Computed values

Ca2TiRh3 in R-3m, no. 166, under biaxial strain of +2.4% in the (11-20) plane by DFT-PBEsol -> D(E) averaged from about 0.2 eV below to about 0.2 eV above EF 0.864 states/eV per atom, E_strain 12.19 meV per atom, average of the two in-plane principal stresses (tension taken as positive) 4.646 GPa
BaCrSe3 in Pm-3m, no. 221 by DFT-PBEsol (remark: not the ground state) -> D(E) averaged from about 0.2 eV below to about 0.2 eV above EF 1.009 states/eV per atom, spin polarization ratio near the Fermi energy 70.85 %, VRH shear modulus G 12.27 GPa, isotropic Young's modulus in the Voigt–Reuss–Hill (VRH) scheme 34.51 GPa, C11 72.00 GPa, C12 56.35 GPa
BaLuCuAlO5 in P4mm, no. 99 by MVS -> D(E) averaged from about 0.2 eV below to about 0.2 eV above EF 0.079 states/eV per atom
SrCaIr2Al6 in Amm2, no. 38 by DFT-r2SCAN -> D(E) averaged from about 0.2 eV below to about 0.2 eV above EF 0.493 states/eV per atom
TiIrCu4 in F-43m, +1.2% biaxial strain in the (001) plane by DFT-r2SCAN -> D(E) averaged from about 0.2 eV below to about 0.2 eV above EF 0.780 states/eV per atom, average of the two in-plane principal stresses (tension taken as positive) 3.860 GPa
NbCu8 in I4/mmm, no. 139 by DFT (LDA) -> D(E) averaged from about 0.2 eV below to about 0.2 eV above EF 0.695 states/eV per atom
Pt4Ag3Sn in I4/mmm by DFT-HSE06 -> D(E) averaged from about 0.2 eV below to about 0.2 eV above EF 0.296 states/eV per atom
LaPb in I41/amd by LDA (VWN) -> D(E) averaged from about 0.2 eV below to about 0.2 eV above EF 0.721 states/eV per atom, mean Fermi speed 5.179 10⁵ m/s
Cr2W5 in C2/m, +2.4% biaxial strain in the (010) plane, other dimensions held by DFT-r2SCAN -> D(E) averaged from about 0.2 eV below to about 0.2 eV above EF 0.483 states/eV per atom, average of the two in-plane principal stresses (tension taken as positive) 15.44 GPa
GaPd6Te in P4/mmm by DFT-r2SCAN -> D(E) averaged from about 0.2 eV below to about 0.2 eV above EF 0.514 states/eV per atom, VRH shear modulus G 42.72 GPa, isotropic Young's modulus in the Voigt–Reuss–Hill (VRH) scheme 117.6 GPa, C11 203.1 GPa, C12 135.3 GPa, C13 138.9 GPa
FeIr2Co in Pmmn, no. 59, under biaxial strain of +2% in the (001) plane by DFT (LDA) -> D(E) averaged from about 0.2 eV below to about 0.2 eV above EF 1.327 states/eV per atom, spin polarization ratio near the Fermi energy 26.52 %, maximum atom-resolved spin moment 1.952 Bohr magnetons
LaYSbBi in R3m, no. 160 by BEEF-vdW -> D(E) averaged from about 0.2 eV below to about 0.2 eV above EF 0.148 states/eV per atom
VSi2 in I4/mmm, no. 139, same cell size and shape as VGe2 by DFT-HSE06 -> D(E) averaged from about 0.2 eV below to about 0.2 eV above EF 0.345 states/eV per atom, mean Fermi speed 6.255 10⁵ m/s, VRH shear modulus G 99.81 GPa, isotropic Young's modulus in the Voigt–Reuss–Hill (VRH) scheme 224.3 GPa, C11 172.3 GPa, C12 94.99 GPa; vs observed: unstrained VSi2 (P6222): shear modulus 147.9 GPa (single crystal, Hill average of measured single-crystal elastic constants), Young's modulus 331 GPa
Pt2Cu3Al5 in P4/mmm, no. 123, +1.2% strain applied along the [110] axis by r²SCAN-L -> D(E) averaged from about 0.2 eV below to about 0.2 eV above EF 0.271 states/eV per atom
WRu2Zn in P4/mmm, no. 123, same cell size and shape as WCo2Zn by HSE12 -> D(E) averaged from about 0.2 eV below to about 0.2 eV above EF 0.645 states/eV per atom, mean Fermi speed 7.001 10⁵ m/s
Pd3TeSSe4 in P3m1, no. 156, under biaxial strain of +0.5% in the (0001) plane by rev-vdW-DF2 -> D(E) averaged from about 0.2 eV below to about 0.2 eV above EF 0.449 states/eV per atom, E_strain 0.421 meV per atom, average of the two in-plane principal stresses (tension taken as positive) 0.638 GPa